{"formula": "alpha-cristobalite silicon(IV) oxide(001) surface", "case": "15.8 Å thin film", "xc": "HSE06@PBE", "electron affinity [eV]": 3.76, "measured": "SiO2 (amorphous): electron affinity 0.9 eV (300 K, approximate)"}
{"formula": "SnGeSSe", "sg": "Pmc21", "case": "2D sheet, 2L", "xc": "DFT-LDA", "harmonic mean of the directional hole effective masses [m₀]": 0.498}
{"formula": "WMoO6", "sg": "Pm", "xc": "DFT-LDA", "remark": "doubtful", "harmonic mean of the directional hole effective masses [m₀]": 1.748}
{"formula": "zinc monoxide (ZnO)", "sg": "Imm2", "case": "substitutional N impurity at the O site, 6.25% N-doped, under -4.5% (110) epitaxial strain", "xc": "DFT (PBEsol)", "unit cell dimension a [angstrom]": 3.078, "lattice parameter b [angstrom]": 3.366, "cell parameter along the c axis [angstrom]": 4.353, "avg. dopant–NN distance (4 neighbors) [angstrom]": 1.902, "relative variation of the volume per atom [%]": -0.107}
{"formula": "Ga3PSb2", "sg": "I-4m2", "case": "(100) surface, 6.3 Å film", "xc": "r2SCAN+D3(BJ)", "ionization potential (IP) [eV]": 4.82}
{"formula": "rutile zinc(II) fluoride(110) surface", "sg": "P42/mnm", "case": "13.3 Å thin film", "xc": "DFT (PBEsol)", "mean nearest-neighbor separation [angstrom]": 1.991, "extent of the slab's atomic coordinates along the surface normal [angstrom]": 12.74, "minimum interatomic distance [angstrom]": 1.932}
{"formula": "HfZr3O8", "sg": "P1", "xc": "SevenNet-0 (machine-learned potential)", "formation energy from the elements [eV per atom]": -3.43}
{"formula": "TaNbTiVO8", "sg": "Cm", "xc": "DFT (PBEsol)", "magnetic moment [μ_B/atom]": 0.21}
{"formula": "Ba2HfPbO6", "sg": "P4/mmm", "case": "substitutional Sb impurity at the Pb site, 1/4 substitution", "xc": "DFT (PBEsol)", "unit cell dimension a [angstrom]": 5.951, "cell parameter along the c axis [angstrom]": 4.217, "avg. dopant–NN distance (6 neighbors) [angstrom]": 2.021, "relative variation of the volume per atom [%]": -0.168}
{"formula": "CeNi2GaAs", "sg": "I4mm", "case": "neutral Ce vacancy, 25-atom cell, from the pure elements", "xc": "SevenNet-l3i5 (machine-learned potential)", "formation energy E_f [eV]": 3.20}
{"formula": "In3GaScAlN6", "sg": "Cm", "xc": "AM05", "harmonic mean of the directional hole effective masses [m₀]": 0.409, "mixing energy relative to In3GaAl2N6 and In3GaSc2N6 in the Cm structure [meV per atom]": -0.094}
{"formula": "KCu3S2", "sg": "C2/m", "xc": "BLYP", "calculated E_g [eV]": 0.71, "measured": "band gap 1.46 eV (powder, UV-vis absorption)"}
{"formula": "cristobalite-like germanium(IV) selenide(110) surface", "sg": "I-42d", "case": "12.2 Å thin film", "xc": "DFT (PBE)", "ionization potential (IP) [eV]": 5.88}
{"formula": "TiTaMo2Si8", "sg": "C222", "case": "neutral H interstitial, supercell of 24 atoms", "xc": "revTPSS", "density of states within about 0.4 eV of the Fermi energy [states/eV per atom]": 0.362}
{"formula": "GaAl4As4Sb", "sg": "R3m", "case": "neutral Ga interstitial, 40-atom cell, from the pure elements", "xc": "DFT (PBE)", "remark": "doubtful: it includes the strain energy of another functional's geometry", "formation energy E_f [eV]": 2.24}
{"formula": "AuAg9In2", "sg": "P4/mmm", "case": "substitutional Al impurity at the In site, 1/4 substitution", "xc": "DFT (PBEsol)", "remark": "doubtful", "energy of substitution [eV]": -0.07}
{"formula": "tetragonal tin(II) oxide", "case": "2D sheet, 4L", "xc": "PBE+D3(BJ)", "electron affinity [eV]": 3.91, "measured": "SnO (P4/nmm): electron affinity 3.8 eV (printed film about 4 nm thick, UPS)"}
{"formula": "CrGaS2Br2", "sg": "Pmm2", "case": "2D sheet, 2L", "xc": "DFT (PBE)", "magnetic moment [μ_B/atom]": 0.50}
{"formula": "TiNb2MoN4(11-20) surface", "sg": "P-6m2", "case": "7.3 Å thin film", "xc": "r2SCAN meta-GGA", "remark": "doubtful: it includes the strain energy of another functional's geometry", "surface energy σ [J/m2]": 2.62}
{"formula": "NiPdMn2", "sg": "I4/mmm", "xc": "WC", "remark": "not the ground state", "magnetic moment [μ_B/atom]": 2.19}
{"formula": "OsSbS", "sg": "P21/c", "xc": "DFT (PBEsol)", "average volume per atom [Å³/atom]": 18.3}
{"formula": "AuBr", "sg": "P42/ncm", "case": "sheet, 4 layers", "xc": "PBE+D3", "ionization potential (IP) [eV]": 5.02}
{"formula": "TaWAl6", "sg": "P4/mmm", "case": "neutral vacant Ta site, 32 atoms per supercell, pure elements as reference", "xc": "vdW-DF-C09", "remark": "doubtful: it includes the strain energy of another functional's geometry", "formation energy E_f [eV]": 1.73}
{"formula": "plumbous fluoride (PbF2)", "sg": "Immm", "case": "substitutional Ga impurity at the Pb site, biaxial ε_∥ = +1.6% on (110), doping level 1/8", "xc": "HSE06@PBE", "remark": "doubtful", "M_tot per cell [Bohr magnetons]": 1}